Calculated properties

Q: What does DFT (r2SCAN) give for NbCoGe (No. 186)?
A: The calculated VBM–CBM gap is 0.0 eV.

Q: What does HSEsol+SOC give for Nb2Pd3 (Immm) (+3% uniaxial strain along [010], other dimensions held)?
A: The calculated VBM–CBM gap is 0.0 eV.

Q: What does vdW-DF3-opt2 give for TeSe2 (No. 166)?
A: The calculated VBM–CBM gap is 0.0 eV.

Task: estimate the DFT-PBEsol result for Y4In2O9 (No. 8).
Answer: calculated VBM–CBM gap 2.2 eV

Q: What does SCAN+rVV10 give for LaSc3S4 (No. 221) (under biaxial strain of +1.5% in the (001) plane, other dimensions fixed)?
A: The calculated VBM–CBM gap is 0.0 eV.

Q: What does hybrid DFT (HSE06) give for ordered Mg0.2Zn0.8Se0.6Te0.4 (No. 160) (ε_biax = +1% in the (0001) plane)?
A: The calculated VBM–CBM gap is 1.6 eV.

Task: estimate the hybrid DFT (HSE06) result for Rb2MoI4Br2 (No. 139).
Answer: calculated VBM–CBM gap 0.0 eV

Task: estimate the DFT (LDA) result for anatase (TiO2) (under uniaxial strain of -0.8% in the [001] direction).
Answer: calculated VBM–CBM gap 2.0 eV
Experiment gives unstrained TiO2 (I41/amd) a band gap of 3.4 eV.

Task: estimate the hybrid DFT (HSE06) result for CaMgAgY (No. 216) (+3.6% axial strain along [110] at fixed cross-section).
Answer: calculated VBM–CBM gap 0.0 eV

Q: What does DFT-PBEsol give for ordered CdSe0.25S0.75 (No. 38)?
A: The calculated VBM–CBM gap is 0.9 eV.

Task: estimate the MN12-SX result for LiSr2NTe (No. 123).
Answer: calculated VBM–CBM gap 1.0 eV

Q: What does hybrid DFT (HSE06) give for BeCd3TeSe3 (No. 160)?
A: The calculated VBM–CBM gap is 1.9 eV.

Q: What does GW (G₀W₀@HSE06) give for CsRbAgSb (No. 40) (ε_biax = +1.5% in the (001) plane)?
A: The calculated VBM–CBM gap is 2.1 eV.

Task: estimate the evGW@r2SCAN result for ZrPdSn (F-43m) (+2% biaxial strain in the (111) plane, other dimensions held).
Answer: calculated VBM–CBM gap 0.7 eV

Q: What does hybrid DFT (HSE06) give for t-ZrO2 (under uniaxial strain of +2% in the [001] direction)?
A: The calculated VBM–CBM gap is 5.8 eV.
As measured, unstrained ZrO2 (tetragonal, P42/nmc) has a band gap of 5.8 eV.

Task: estimate the DD-RSH-CAM result for Sc4GeO8 (C2/m).
Answer: calculated VBM–CBM gap 6.8 eV

Q: What does HSEsol+SOC give for ordered In0.25Ga0.75Sb (No. 160)?
A: The calculated VBM–CBM gap is 0.0 eV.
As measured, In0.25Ga0.75Sb (alloy, F-43m) has a band gap of 0.5 eV (polycrystal, 300 K, electrical and optical).

Task: estimate the DFT-PBEsol result for ordered AgHgPSe3.5S0.5 (No. 1).
Answer: calculated VBM–CBM gap 0.8 eV

Task: estimate the DFT (LDA) result for NaBaHgAs (No. 216).
Answer: calculated VBM–CBM gap 0.7 eV

Q: What does HSEsol+SOC give for MoWO3 (No. 161)?
A: The calculated VBM–CBM gap is 0.0 eV.

Q: What does DFT (LDA) give for delafossite YCuO2 (No. 166) (under uniaxial strain of +2% in the [11-20] direction)?
A: The calculated VBM–CBM gap is 2.6 eV.
In the lab, unstrained YCuO2 (phase not stated) shows an optical gap of 3.5 eV.

Q: What does DFT-PBEsol give for KCd2AlSe4 (No. 82) (at 2 GPa)?
A: The calculated VBM–CBM gap is 1.0 eV.

Q: What does hybrid DFT (HSE06) give for CaHP (Pnma)?
A: The calculated VBM–CBM gap is 1.5 eV.

Q: What does LAK give for MgBeGe2P4 (No. 82) (cell parameters taken from MgBeSi2P4)?
A: The calculated VBM–CBM gap is 1.8 eV.

Task: estimate the evGW0@r2SCAN result for Mg2PtO4 (Cmmm).
Answer: calculated VBM–CBM gap 4.5 eV

Q: What does hybrid DFT (HSE06) give for MoF5 (No. 15)?
A: The calculated VBM–CBM gap is 2.0 eV.

Task: estimate the r2SCAN+D3(BJ) result for W2MoS4Se2 (No. 187).
Answer: calculated VBM–CBM gap 1.1 eV

Task: estimate the HSE12s result for LaLiZn2Al (Imm2).
Answer: calculated VBM–CBM gap 0.0 eV

Task: estimate the GW (G₀W₀@PBE) result for Sc2InN3 (No. 12).
Answer: calculated VBM–CBM gap 1.8 eV

Task: estimate the HSEsol result for HfTa2NbC4 (No. 123).
Answer: calculated VBM–CBM gap 0.0 eV

Task: estimate the MS-PBEl result for TiTe3 (No. 123).
Answer: calculated VBM–CBM gap 0.0 eV

Q: What does hybrid DFT (HSE06) give for MgPbPAs (No. 24)?
A: The calculated VBM–CBM gap is 0.8 eV.